Within r²SCAN, the BaHg(1 1 0) surface (#221) is found to have a workfunction of 2.5 eV.
Within r²SCAN, CuRh4Sc3 (#123) is found to have a cell volume per atom of 15 Å³ per atom.
ClErS (#59) was studied in HSE06+D3, where its density equals 5.21 g/cm³ and its E_compound − E_competing phases equals 25 meV atom⁻¹.
zircon-type O4SiTi was studied in r²SCAN, where its shear modulus μ equals 108 GPa and its Young's modulus equals 284 GPa.
Within r2SCAN+U, CrO7P2Tl (#14) is found to have a density of 4.86 g/cm³ and an E_compound − E_competing phases of -54 meV atom⁻¹.
SrGaGe (P63/mmc) was studied in r2SCAN+rVV10, where its bulk elastic modulus equals 53 GPa.
Ga9Lu3Pt2 (#44) was studied in r²SCAN, where its density equals 10.13 g/cm³, its E_compound − E_competing phases equals 43 meV atom⁻¹, its cohesive energy E_c equals 4.24 eV/atom and its density of states at the Fermi energy equals 0.32 per eV per atom.
The (150) surface of Ni4GaGe3 (Pmc21) (no spin) was studied in r²SCAN, where its workfunction equals 4.8 eV.
Within derived from AMSET without the carriers' screening of phonons (r2SCAN's bands fitted to HSE06's, with spin-orbit coupling), and from the phonons' Boltzmann equation (r2SCAN), AlCuSSe (#24) is found to have a maximum n-type thermoelectric figure of merit at 600 K (κ_L scaled from 300 K) of 0.156.
Within r²SCAN, La3Ag2Zn2Si4 (Immm) is found to have an electron-phonon resistivity at 300 K of 57 μΩ·cm.
Within r2SCAN+U, CrCuO6Te (#4) is found to have an E_form of -1.3 eV/atom.
Within G0W0@r2SCAN, AuGeTe (P213) (start: r²SCAN) is found to have a τ_e at 2 eV (G₀W₀) of 8.3 fs, an electron IMFP at 2 eV (G0W0) of 3.21 nm, a G0W0 hole lifetime at 2 eV of 6.9 fs, a hole λ_inel (2 eV, G₀W₀) of 3.2 nm and an electron IMFP at 5 eV (G0W0) of 1.3 nm.
Within HSE, B6P (#166) (temperature: 300) is found to have a lattice thermal conductivity along the c axis at 300 K (BTE, HSE06) of 205.93 W/(m K). As measured, B6P (R-3m) has a thermal conductivity of 38 W/(m K) (boron carbide type, polycrystal, 300 K).
Within Boltzmann equation in r2SCAN, orthorhombic MgN2Si (temperature: 300) is found to have a BTE-calculated mean phonon thermal conductivity κ_ph at 300 K using the r²SCAN functional of 58.00 W/(m K), a κ_lat along the lowest-conductivity axis (T = 300 K, r²SCAN) of 53.98 W/(m K), a ratio of maximum to minimum directional lattice thermal conductivity at 300 K from the Boltzmann transport equation with the r2SCAN functional of 1.14, a mean relative spectral width of the phonon modes at 300 K from Boltzmann transport theory at the r²SCAN level of 0.41 % and a relative coherence contribution to the lattice thermal conductivity at 300 K (BTE, r2SCAN) of 0.69 %. Experimentally, it has a thermal conductivity of 23 W/(m K) (polycrystal, 300 K).
AsCrNaO5 (#15) was studied in r2SCANh, where its cell volume per atom equals 11 Å³ per atom.
the GeN4SiZn2(0 1 0) surface (#31) was studied in r²SCAN, where its ionization potential equals 5.2 eV.
AsSiTa (#129) was studied in r²SCAN, where its shear modulus μ equals 110 GPa and its Young's modulus equals 271 GPa.
the ordered MgSe0.8S0.2(1 0 5) surface (#71) was studied in r²SCAN, where its ionization potential equals 5.6 eV.
Within Boltzmann equation in r2SCAN+rVV10, with Sr's mass set to 138.9, O6PdSrTe (#149) (temperature: 300, mass of: Sr, mass: 138.9) is found to have an orientation-averaged phonon thermal conductivity at 300 K from the Boltzmann transport equation using r²SCAN and a modified mass for one element of 9.39 W/(m K), a lattice thermal conductivity along the most conductive direction at 300 K (BTE, r2SCAN, atomic mass of one element changed) of 11.34 W/(m K), a minimum over directions of the lattice thermal conductivity κ_l at 300 K from r2SCAN Boltzmann transport with mass substitution on one element of 5.48 W/(m K), a lattice thermal conductivity anisotropy κ_max/κ_min at 300 K with one element's mass changed (BTE, r2SCAN) of 2.07, an orientationally averaged lattice thermal conductivity κ_l at 300 K with monoisotopic elements and mass substitution on one species (Peierls–Boltzmann equation, r2SCAN) of 9.57 W/(m K) and a mean phonon Γ/ω at 300 K (r2SCAN BTE, atomic mass of one species altered) of 0.71 %.
Within r²SCAN, the (111) surface of UMn (Fd-3m) is found to have a γ_surf of 2.3 J/m2.
Within vdW-DF-cx, GeInSe (#166) is found to have an E_exf of 17.6 meV/Å^2.
Within r²SCAN, NaAlH4 (I41/a) is found to have a magnetic moment of 0.0 μB per atom.
SbSeI (Pnma) was studied in rev-vdW-DF2, where its ω_max(Γ) without LO-TO splitting equals 203 cm-1. Measurements on SbSeI (Pnma) find a highest zone-centre phonon of 206 cm⁻¹ (film, Raman scattering).
Within r2SCAN+rVV10, Bi3SbTe6 (R3m) is found to have a wavenumber of the softest optical phonon of 15 cm-1 and a maximum zone-center phonon frequency with LO-TO splitting of 164 cm-1.